DFT results

At the r²SCAN+rVV10 level, BaCl2 (space group R-3m, #166) shows a calculated band gap of 5.26 eV.

According to r2SCAN, La3Zr5Ta2 (space group Pmc21, #26) has a calculated band gap of 0.00 eV.

At the HSE06 level, 2H-YCuO2 shows a calculated band gap of 3.95 eV. Experiment gives YCuO2 (phase not stated) an optical gap of 3.5 eV.

According to r2SCAN, Cs3Na2Al3TiF18 (space group Cm, #8) has a calculated band gap of 5.04 eV.

According to r²SCAN+rVV10, CuZn2FeTe4 (space group I-42m, #121) has a calculated band gap of 0.24 eV.

At the HSE06 level, Ca3Sc2Si3O12 garnet shows a calculated band gap of 6.04 eV.

According to r²SCAN+rVV10, BiTeS4 (space group P1, #1) has a calculated band gap of 0.74 eV.

At the HSE06 level, Ba2CrMn2P2O2 (space group P4/mmm, #123) shows a calculated band gap of 1.22 eV.

According to r²SCAN+rVV10, MgZnBeS3 (space group R3m) has a calculated band gap of 3.60 eV.

According to HSE06, Hf3Ni3As4 (space group I-43d) has a calculated band gap of 1.26 eV.

At the r2SCAN level, Ca2YFe4Cu2Ge6 (space group I4/mmm) shows a calculated band gap of 0.00 eV.

At the r2SCAN level, InMo2N3 (space group P-3m1, #164) shows a calculated band gap of 0.00 eV.

At the r2SCAN level, MnAg2Au2 (space group C2/m, #12) shows a calculated band gap of 0.00 eV.

At the r2SCAN level, La2NbO5 (space group P42/m, #84) shows a calculated band gap of 1.41 eV.

According to r²SCAN+rVV10, FeSc2RuTe6 (space group Pmn21, #31) has a calculated band gap of 0.00 eV.

At the r²SCANh level, β-NaFeO2-type LiGaS2 shows a calculated band gap of 4.33 eV. Measurements on it find a band gap of 3.93 eV (300 K, optical absorption).

According to r2SCAN, Y2Zn2TaN5 (space group Cmc21) (no spin) has a calculated band gap of 1.69 eV.

According to HSE06, YRu(BO3)2 (space group R-3, #148) has a calculated band gap of 2.51 eV.

According to r2SCAN, MnInSi (space group P21, #4) has a calculated band gap of 0.00 eV.

According to r2SCAN, PdSi3 (space group Cmcm) (no spin) has a calculated band gap of 0.00 eV.

At the r2SCAN level, Y2NiSi2 (space group C2/m) shows a calculated band gap of 0.00 eV.

According to HSE06, Li5MgMn2N3S (space group Pc, #7) has a calculated band gap of 2.35 eV.

According to DD-r²SCANH, β-Li3VO4 has a calculated band gap of 7.50 eV. Experiment gives Li3VO4 (Pmn21) an optical gap of 3.87 eV (single crystal, UV-visible transmission edge).

According to r²SCAN+rVV10, Ba2SrPb2Sn4 (space group P-3m1, #164) has a calculated band gap of 0.00 eV.

At the r2SCAN level, Mg3B2N4 (space group Ibam, #72) shows a calculated band gap of 2.98 eV.

At the HSE06 level, Cd6BeCoCr16S32 (space group P3m1, #156) shows a calculated band gap of 1.85 eV.

According to HSE06, BiNbO4 (space group C2/c, #15) has a calculated band gap of 3.72 eV. Experimentally, BiNbO4 (phase not stated) has a band gap of 3.5 eV.

According to HSE06, Ca2AsI (space group Fd-3m, #227) has a calculated band gap of 2.18 eV.

According to HSE06, NaHg2O2 (space group P-1) has a calculated band gap of 2.09 eV.

According to HSE06, Pt8ReO4(PO4)(SO4)6 (space group P-4) has a calculated band gap of 1.17 eV.

At the r²SCAN+rVV10 level, La2Sn2O5 (space group P21/m, #11) shows a calculated band gap of 2.54 eV.

At the r²SCAN+U+rVV10 level, CoHfSnO6 (space group P21212, #18) shows a calculated band gap of 1.64 eV.